Computed values

Crystal, Space group, System, Method, Remark, Result, measured
CsCl-type plutonium monoselenide, -, -, GGA-PBEsol, -, bulk elastic modulus 83 GPa, PuSe (Fm-3m): bulk modulus 98 GPa
Mn3FeCo2Ni6, "Pmm2, #25", -2% (001) biaxial strain, HSE, -, electronic density of states near the Fermi level (within about 0.4 eV) 0.337 states/eV per atom; spin polarization P close to the Fermi level -45.37 %; maximum site-projected spin moment 3.706 μ_B, -
SrAgTeCl, "P4/nmm, #129", -, PET-OMat-S (machine-learned potential), -, V/N 27.4 Å^3/atom, -
GaAl2N3, Amm2, -, HSE, -, calculated smallest direct gap 3.709 eV; orientationally averaged effective hole mass (harmonic average) 0.513 mₑ, "GaAl2N3 (alloy, P63mc): band gap 4.87 eV (film, optical transmittance and reflectance)"
LaPtPdIn, "P6_3mc, #186", -, r²SCAN, -, formation energy from the elements -0.96 eV/atom, -
Sc2Se2Te, "Immm, #71", +1% (001) biaxial strain, DFT-LDA, -, orientationally averaged effective hole mass (harmonic average) 0.204 mₑ; E_strain 1.938 meV/atom; mean in-plane stress σ∥ (positive = tensile) 1.277 GPa, -
Y2Pt4ZnAl3, P-4m2, -, SevenNet-0 (machine-learned potential), -, lowest q = 0 optical phonon frequency ν_opt (minus sign if imaginary) 39.25 cm-1, -
sodium hexafluorotantalate, "P4_2/mcm, #132", +6.75% shear deformation between [001] and [110], GGA-PBEsol, doubtful, CBM effective mass 6.70 mₑ, -
NiN4H6O4, "C2/m, #12", external pressure of 2 GPa, r²SCAN+rVV10, -, lattice parameter along the a axis 6.182 angstrom; unit-cell parameter b 8.392 angstrom; c 4.603 angstrom; density 2.578 g/cm3; mean distance to the closest neighbouring atom 1.170 angstrom; shortest Ni–neighbor distance in the first coordination shell 1.884 angstrom, -
Ba2InP2, "Cmc2_1, #36", "+1.5% biaxial strain parallel to (001), zero out-of-plane strain", r²SCAN, -, mean distance to the closest neighbouring atom 2.890 angstrom; shortest P–neighbor distance in the first coordination shell 2.601 angstrom; longest center-to-vertex distance in the P coordination polyhedron 2.683 angstrom, -
SiGe, P-4m2, +1.5% biaxial strain in the (100) plane, r²SCAN, -, strong-absorption onset (α = 10 μm⁻¹) 2.096 eV; spectral reflectance at 589 nm 43.93 %; index of refraction n for 589 nm light 4.880; imaginary part of the refractive index at 589 nm 0.488; index of refraction n for 193 nm light 0.931; imaginary part of the refractive index at 193 nm 2.722, -
Ag2WBr6, "R-3, #148", +1.5% (0001) biaxial strain, r²SCAN+rVV10, -, E_strain 1.731 meV/atom; mean in-plane stress σ∥ (positive = tensile) 0.756 GPa, -
Sr2SiCN4, "C2/m, #12", -0.8% (001) biaxial strain, GGA-PBEsol, without LO-TO splitting, maximum zone-center phonon frequency (no LO-TO splitting) 2014 cm-1, -
CoCl3, P-31m, -, DD-RSH-CAM, -, strong-absorption onset (α = 10 μm⁻¹) 4.626 eV; spectral reflectance at 589 nm 13.07 %; index of refraction n for 589 nm light 2.132; imaginary part of the refractive index at 589 nm 0.000; index of refraction n for 193 nm light 2.293; imaginary part of the refractive index at 193 nm 1.522, -
RhCo3Ag, R3m, -, BEEF-vdW, -, net magnetic moment μ 1.19 μ_B/atom, -
Mn5Ga2Al, I4/mmm, -, r²SCAN, not the ground state; doubtful: it relaxed to a cell whose proportions differ from the given one's by over 8%, electronic density of states near the Fermi level (within about 0.2 eV) 0.632 states/eV per atom; spin polarization P close to the Fermi level -52.42 %; maximum site-projected spin moment 3.433 μ_B; orbital part of the moment on the most strongly magnetic element 0.009 μ_B, -
silver difluoride, "Cmce, #64", -, rVV10, "doubtful: a missing or small moment may come from starting with too little spin, or none", electronic density of states near the Fermi level (within about 0.2 eV) 0.640 states/eV per atom, -
Ti10Zn8InGa, "I4/mmm, #139", -, PET-MAD-S 1.6 (machine-learned potential), without LO-TO splitting, maximum zone-center phonon frequency (no LO-TO splitting) 293 cm-1, -
SiGe8C, R3m, -, DFT-LDA, doubtful: it includes the strain energy of another functional's geometry, formation energy from the elements 0.29 eV/atom, -
C10H12Cl2AgN4O2, "P-1, #2", external pressure of 6 GPa, HSE06+D3(BJ), -, calculated electronic band gap 0.00 eV, -
TiCo2PdSi5, "P3m1, #156", -, PET-OMat-S (machine-learned potential), -, bulk elastic modulus 150 GPa, -
Cu3Co2PtNi2, Fmmm, -, PBEsol+DMFT, -, maximum long-time d-shell magnetic moment in the paramagnetic phase 1.541 μ_B; largest instantaneous d-shell moment m_inst 1.821 μ_B, -
SeO2, P42/mbc, at 1.5 GPa, r²SCAN+D3(BJ), -, strong-absorption onset (α = 10 μm⁻¹) 4.360 eV; spectral reflectance at 589 nm 13.81 %; index of refraction n for 589 nm light 2.183; imaginary part of the refractive index at 589 nm 0.000; index of refraction n for 193 nm light 2.003; imaginary part of the refractive index at 193 nm 1.364, SeO2 (P42/mbc) at ambient pressure: refractive index 1.76 (at 589 nm)
TiWCo5Pt, "Pmm2, #25", -, vdW-DF-cx, -, calculated electronic band gap 0.00 eV, -
RhCo7, "P-6m2, #187", -, HSE, doubtful: it includes the strain energy of another functional's geometry, formation energy from the elements -0.07 eV/atom, -
IrCuMgGa, "I-4m2, #119", -, PET-MAD-S 1.6 (machine-learned potential), -, lowest q = 0 optical phonon frequency ν_opt (minus sign if imaginary) 112.6 cm-1, -
Mg3Zr2TaZn3Sn3, P-1, P-1 order with 56% unlike pairs, r²SCAN, -, V/N 19.0 Å^3/atom, -
W2FePt9, "P4/mmm, #123", -, PBEsol+DMFT, -, maximum long-time d-shell magnetic moment in the paramagnetic phase 2.790 μ_B; largest instantaneous d-shell moment m_inst 2.897 μ_B, -
Sc3CuO, "Cmcm, #63", uniaxially strained by +1% along [100], WC, -, electronic density of states near the Fermi level (within about 0.2 eV) 0.882 states/eV per atom, -
hexagonal close-packed nickel, -, -1% (10-10) biaxial strain, r²SCAN, -, electronic density of states near the Fermi level (within about 0.2 eV) 1.605 states/eV per atom; mean Fermi speed 2.443 10⁵ m/s; spin polarization P close to the Fermi level -82.11 %; maximum site-projected spin moment 0.743 μ_B; E_strain 3.423 meV/atom; mean in-plane stress σ∥ (positive = tensile) -4.127 GPa, "unstrained Ni (fcc, Fm-3m): ordered moment 0.6 μB (for Ni, 0 K, neutron diffraction)"
C6H6IP, P21/m, -2.4% uniaxial strain along [010], optB88-vdW, -, V/N 12.7 Å^3/atom, -
NbRh2Co, Ama2, -, GGA-PBEsol, -, V/N 13.4 Å^3/atom, -